Calculated properties

## K4AlCr2F12 in P42/mmc
r²SCAN+U results
remark: the magnetic order is undecided
site magnetic moment (max.): 2.92 Bohr magnetons
net magnetization: 0.31 T
unsigned degree of spin polarisation at EF: 100 %
energetic preference for ferromagnetism over the lowest-lying alternative ordering: 0.0 meV per magnetic atom

## lanthanum chromium triantimonide (LaCrSb₃) in Pbcm, orthorhombic
r²SCAN+rVV10 results
site magnetic moment (max.): 3.17 Bohr magnetons
net magnetization: 0.00 T
unsigned degree of spin polarisation at EF: 0.0 %
energetic preference for ferromagnetism over the lowest-lying alternative ordering: -40 meV per magnetic atom
experimental value: ordered moment = 1.91 μB (single crystal, for Cr, 10 K, neutron diffraction), saturation moment per atom = 0.324 μB (single crystal, SQUID magnetization)

## BiMnO3 in C2/c
PBE results
site magnetic moment (max.): 3.39 Bohr magnetons
net magnetization: 0.75 T
unsigned degree of spin polarisation at EF: 100 %
energetic preference for ferromagnetism over the lowest-lying alternative ordering: 44 meV per magnetic atom
experimental value: saturation moment per atom = 0.72 μB (monoclinic perovskite); BiMnO3 (monoclinic perovskite, C2): ordered moment = 3.2 μB (for Mn, 20 K, neutron powder diffraction)

## Li₆TiI₈ (lithium titanium iodide) in Fm3̄m, cubic
r²SCAN results
remark: the magnetic order is undecided
site magnetic moment (max.): 1.68 Bohr magnetons
net magnetization: 0.00 T
energetic preference for ferromagnetism over the lowest-lying alternative ordering: 0.0 meV per magnetic atom

## KFeOF2 in Imma
r²SCAN+U results
site magnetic moment (max.): 3.78 Bohr magnetons
net magnetization: 0.00 T
energetic preference for ferromagnetism over the lowest-lying alternative ordering: -279 meV per magnetic atom

## Cs15Fe2O3 in P321
r²SCAN results
site magnetic moment (max.): 3.12 Bohr magnetons
net magnetization: 0.00 T
unsigned degree of spin polarisation at EF: 3 %
energetic preference for ferromagnetism over the lowest-lying alternative ordering: -323 meV per magnetic atom

## LiFeSe₂ (lithium iron selenide) in I4̄2d, tetragonal
HSE06 results
site magnetic moment (max.): 3.76 Bohr magnetons
net magnetization: 0.00 T
energetic preference for ferromagnetism over the lowest-lying alternative ordering: -315 meV per magnetic atom

## ZrWI7 in Cm
r²SCAN+rVV10 results
site magnetic moment (max.): 1.60 Bohr magnetons
net magnetization: 0.00 T
energetic preference for ferromagnetism over the lowest-lying alternative ordering: -71 meV per magnetic atom

## FeCaOSe in Cmc2₁, orthorhombic
r²SCAN results
site magnetic moment (max.): 3.03 Bohr magnetons
net magnetization: 0.00 T
energetic preference for ferromagnetism over the lowest-lying alternative ordering: -122 meV per magnetic atom
experimental value: ordered moment = 3.52 μB (for Fe, 5 K, powder neutron diffraction)

## Fe₂Ba₄S₄I₅ in I4/m, tetragonal
PBE results
site magnetic moment (max.): 2.44 Bohr magnetons
net magnetization: 0.02 T
energetic preference for ferromagnetism over the lowest-lying alternative ordering: -172 meV per magnetic atom

## MnRuBr₆ (manganese ruthenium bromide) in C2, monoclinic
r²SCAN+U+rVV10 results
site magnetic moment (max.): 4.46 Bohr magnetons
net magnetization: 0.00 T
energetic preference for ferromagnetism over the lowest-lying alternative ordering: -42 meV per magnetic atom

## UBO₄ in I4₁/amd, tetragonal
r²SCAN+U results
site magnetic moment (max.): 0.88 Bohr magnetons
net magnetization: 0.00 T
energetic preference for ferromagnetism over the lowest-lying alternative ordering: -8 meV per magnetic atom

## Cr₂ZnTeSe₃ in R3̄m, rhombohedral
PBEsol results
site magnetic moment (max.): 2.87 Bohr magnetons
net magnetization: 0.47 T
unsigned degree of spin polarisation at EF: 59 %
energetic preference for ferromagnetism over the lowest-lying alternative ordering: 6 meV per magnetic atom

## lanthanum manganite (LaMnO₃) in P2₁/c, monoclinic
r²SCAN+U results
site magnetic moment (max.): 3.47 Bohr magnetons
net magnetization: 0.77 T
experimental value: LaMnO3 (Pnma): ordered moment = 3.7 μB (for Mn)

## intermetallic EuPbBi₂ in P4/mmm, tetragonal
r²SCAN+rVV10 results
site magnetic moment (max.): 6.88 Bohr magnetons
net magnetization: 0.00 T
unsigned degree of spin polarisation at EF: 0.0 %
energetic preference for ferromagnetism over the lowest-lying alternative ordering: -21 meV per magnetic atom

## nickel aluminate (NiAl₂O₄) in Imma, orthorhombic
r²SCAN+rVV10 results
site magnetic moment (max.): 1.63 Bohr magnetons
net magnetization: 0.00 T
energetic preference for ferromagnetism over the lowest-lying alternative ordering: -11 meV per magnetic atom

## CoMn₂ReO₆ (cobalt manganese rhenium oxide) in P1, triclinic
r²SCAN+U results
site magnetic moment (max.): 4.08 Bohr magnetons
net magnetization: 0.21 T
energetic preference for ferromagnetism over the lowest-lying alternative ordering: -26 meV per magnetic atom

## FeCl3 in Imm2
HSE06+D3 results
site magnetic moment (max.): 3.84 Bohr magnetons
net magnetization: 0.00 T
energetic preference for ferromagnetism over the lowest-lying alternative ordering: -46 meV per magnetic atom
experimental value: FeCl3 (rhombohedral): ordered moment = 4.3 μB (for Fe, neutron diffraction)

## Na₂Ni₃O₆ (sodium nickel oxide) in C2/m, monoclinic
HSE06 results
site magnetic moment (max.): 1.69 Bohr magnetons
net magnetization: 0.00 T
energetic preference for ferromagnetism over the lowest-lying alternative ordering: -2 meV per magnetic atom

## Rb₂MnTe₂ (rubidium manganese telluride) in Ibam, orthorhombic
r²SCAN results
site magnetic moment (max.): 4.33 Bohr magnetons
net magnetization: 0.00 T
energetic preference for ferromagnetism over the lowest-lying alternative ordering: -103 meV per magnetic atom

## intermetallic MnCoPtAl in R3̄m, rhombohedral
r²SCAN results
site magnetic moment (max.): 3.69 Bohr magnetons
net magnetization: 1.11 T
unsigned degree of spin polarisation at EF: 66 %
energetic preference for ferromagnetism over the lowest-lying alternative ordering: 87 meV per magnetic atom

## Mn₃MoN₄ (manganese molybdenum nitride) in P4̄3m, cubic
r²SCAN results
site magnetic moment (max.): 3.66 Bohr magnetons
net magnetization: 0.00 T
energetic preference for ferromagnetism over the lowest-lying alternative ordering: -393.1 meV per magnetic atom

## Li3Cr2O5 in P-1
r²SCAN+U results
remark: the magnetic order is undecided
site magnetic moment (max.): 2.20 Bohr magnetons
net magnetization: 0.69 T
unsigned degree of spin polarisation at EF: 100 %
energetic preference for ferromagnetism over the lowest-lying alternative ordering: 4 meV per magnetic atom

## intermetallic ScMnNi₄ in F4̄3m, cubic
r²SCAN results
site magnetic moment (max.): 4.04 Bohr magnetons
net magnetization: 0.86 T
unsigned degree of spin polarisation at EF: 71 %
energetic preference for ferromagnetism over the lowest-lying alternative ordering: 31 meV per magnetic atom

## K₂CuOsO₆ (potassium copper osmium oxide) in I4/mmm, tetragonal
r²SCAN results
site magnetic moment (max.): 0.66 Bohr magnetons
net magnetization: 0.00 T
energetic preference for ferromagnetism over the lowest-lying alternative ordering: -60 meV per magnetic atom

## CaCr₂As₂ (calcium chromium arsenide) in I4/mmm, tetragonal
r²SCAN results
site magnetic moment (max.): 3.08 Bohr magnetons
net magnetization: 0.00 T
unsigned degree of spin polarisation at EF: 0.0 %
energetic preference for ferromagnetism over the lowest-lying alternative ordering: -255 meV per magnetic atom

## MnBeSi (manganese beryllium silicide) in Imm2, orthorhombic
r²SCAN results
site magnetic moment (max.): 1.68 Bohr magnetons
net magnetization: 0.00 T
unsigned degree of spin polarisation at EF: 0.0 %
energetic preference for ferromagnetism over the lowest-lying alternative ordering: -58 meV per magnetic atom

## Cu3TiCl6 in P31m
r²SCAN+U+rVV10 results
site magnetic moment (max.): 0.85 Bohr magnetons
net magnetization: 0.00 T
energetic preference for ferromagnetism over the lowest-lying alternative ordering: -2 meV per magnetic atom

## Li₅Cr₂As₄ (lithium chromium arsenide) in I4̄, tetragonal
PBE results
site magnetic moment (max.): 2.60 Bohr magnetons
net magnetization: 0.28 T
unsigned degree of spin polarisation at EF: 100 %
energetic preference for ferromagnetism over the lowest-lying alternative ordering: 96 meV per magnetic atom

## sodium ferrite (NaFeO₂) in C222₁, orthorhombic
r²SCAN+U results
site magnetic moment (max.): 3.67 Bohr magnetons
net magnetization: 0.00 T
energetic preference for ferromagnetism over the lowest-lying alternative ordering: -331 meV per magnetic atom
experimental value: NaFeO2 (R-3m): saturation moment per atom = 1.25 μB (in a saturating field, pulsed-field magnetization to 25 T); NaFeO2 (β, Pna21): ordered moment = 4.2 μB (for Fe, 290 K)

## Pb₂HfMoO₆ (lead hafnium molybdenum oxide) in P1̄, triclinic
r²SCAN+U results
site magnetic moment (max.): 1.10 Bohr magnetons
net magnetization: 0.00 T
energetic preference for ferromagnetism over the lowest-lying alternative ordering: -22 meV per magnetic atom

## Ni₂LiO₂F in P4/nmm, tetragonal
r²SCAN+U results
site magnetic moment (max.): 1.67 Bohr magnetons
net magnetization: 0.00 T
energetic preference for ferromagnetism over the lowest-lying alternative ordering: -96 meV per magnetic atom